Computed values

Within HISS, the (10-10) surface of TeO3 (space group R-3c) (4.3 Å film) (remark: doubtful: the cells may differ in a second way, such as a distortion that only some of them made, so their differences needn't come from the stated change) is found to have a calculated band gap of 4.19 eV. In the lab, bulk TeO3 (VF3-type rhombohedral (phase I, beta-TeO3), R-3c) shows a band gap of 3.25 eV (powder).